Simulation summary

Task: estimate the DFT (PBEsol) result for a two-dimensional (2D) nanosheet of SnSe.
Answer: lowest optical phonon at the zone centre (negative if imaginary) 25.37 cm⁻¹

Task: estimate the DFT (PBE) result for rhombohedral CuAg₇O₄ (R3̄m, no. 166) (+2% biaxial (101̄0) strain at constant perpendicular cell length).
Answer: mean distance to the nearest neighbour 2.048 Å, shortest distance from Ag to its first shell of neighbours 2.077 Å and longest distance from Ag to its first shell of neighbours 2.166 Å

Q: What does DFT (r2SCAN) give for cubic La₂TiCoO₆ (Fm3̄m, no. 225) (at a pressure of 4 GPa)?
A: The volume is 11.7 Å³ per atom.

Q: What does DFT (r2SCAN) give for orthorhombic BaSrTi₂O₆ (Amm2, no. 38)?
A: The mean electron effective mass is 0.72 electron masses.

Task: estimate the DFT (LDA) result for MgGePb2N4 (C2).
Answer: calculated band gap 0.00 eV

Task: estimate the DFT (PBE) result for trigonal SnSi₄C₅ (P3m1, no. 156) (at a pressure of 3 GPa).
Answer: lattice constant a 3.176 Å, lattice constant c 13.07 Å, density 4.231 g/cm³, mean distance to the nearest neighbour 1.900 Å, shortest distance from Si to its first shell of neighbours 1.847 Å and longest distance from Si to its first shell of neighbours 1.935 Å

Q: What does PBE+D3 give for half-Heusler LiZnN?
A: The volume is 9.6 Å³ per atom.
In the lab, it shows a volume of 9.67 Å³/atom (diffraction).

Task: estimate the DFT (PBEsol) result for hexagonal FeCoSn₂ (P6/mmm, no. 191) (biaxial ε∥ = +2.4%, (0001) plane).
Answer: density of states within about 0.4 eV of the Fermi level 0.885 states/eV per atom, spin polarisation near the Fermi level -11.75 % and largest spin moment on one atom 2.097 μB

Task: estimate the DFT (r2SCAN) result for orthorhombic Sr₄V₂TlO₉ (Fmm2, no. 42).
Answer: net magnetic moment 0.09 μB per atom

Q: What does DFT (PBE) give for rhombohedral Li₄Au₂GaPb (R3m, no. 160)?
A: The lattice constant a is 4.549 Å, the lattice constant c is 22.84 Å, the density is 8.502 g/cm³ and the mean distance to the nearest neighbour is 2.695 Å.

Q: What does SevenNet-0 (machine-learned potential) give for VNbSi4 (C2/m)?
A: The shear modulus (Hill average) is 61.19 GPa, the Young's modulus (Hill average) is 164.5 GPa, the Poisson's ratio (Hill average) is 0.344, the longitudinal speed of sound in a polycrystal is 7.108 km/s, the transverse speed of sound in a polycrystal is 3.465 km/s and the elastic Debye temperature is 481.9 K.

Q: What does PET-OMat-S (machine-learned potential) give for orthorhombic Lu₂Ru₃Si₅ (Ibam, no. 72)?
A: The bulk modulus is 161 GPa.

Task: estimate the PBE+D3(BJ) result for GeSiSb2 (R3m) (remark: doubtful).
Answer: density of states within about 0.2 eV of the Fermi level 0.091 states/eV per atom

Q: What does hybrid DFT (HSE06) give for ScGaSb2 (P3m1)?
A: The calculated band gap is 0.87 eV.

Task: estimate the PET-OMAD-S (machine-learned potential) result for tetragonal Al₂NP (P4̄m2, no. 115).
Answer: volume 14.8 Å³ per atom

Task: estimate the rev-vdW-DF2 result for MgGa2H8 (P-3m1).
Answer: mean electron effective mass 0.48 electron masses

Q: What does GW (G0W0 from PBE) give for trigonal LaAlO₃ (P3m1, no. 156)?
A: The calculated smallest direct gap is 3.578 eV.
Experiment gives LaAlO3 (perovskite, R-3c) a band gap of 5.6 eV.

Task: estimate the PET-MAD-S 1.6 (machine-learned potential) result for monoclinic VHfSi₂ (P2₁/m, no. 11).
Answer: bulk modulus 160 GPa

Task: estimate the DFT (PBEsol) result for tetragonal PbZnGeSe₄ (I4̄, no. 82).
Answer: volume 28.8 Å³ per atom

Task: estimate the DFT (r2SCAN) result for α-quartz SiO2 (P3121) (-0.75% biaxial strain in the (0001) plane).
Answer: mean electron effective mass 0.49 electron masses
When SiO2 (amorphous) is measured, the electron mass is 0.5 m_e (film, tunnelling effective mass, thermally grown thin oxide, Fowler-Nordheim tunnelling).

Task: estimate the GFN1-xTB (tight binding) result for rhombohedral Ti₄NbC₂N₃ (R3m, no. 160).
Answer: volume 8.9 Å³ per atom

Task: estimate the DFT (PBEsol) result for Heusler MnFe₂Al (Fm3̄m, no. 225) (remark: not the ground state).
Answer: density 7.320 g/cm³, mean distance to the nearest neighbour 2.425 Å, lattice constant a 5.601 Å and mean distance from the Fe site to its 8 nearest neighbours 2.425 Å
As measured, it has a = 5.816 Å (experiment).

Task: estimate the DFT (r2SCAN) result for Hg2SSe (P-4m2) (+1% uniaxial strain along [001]) (remark: without LO-TO splitting).
Answer: highest zone-center phonon frequency 224 cm⁻¹

Q: What does DFT (PBEsol) give for Heusler TaRu2Al (Fm-3m)?
A: The bulk modulus is 262 GPa.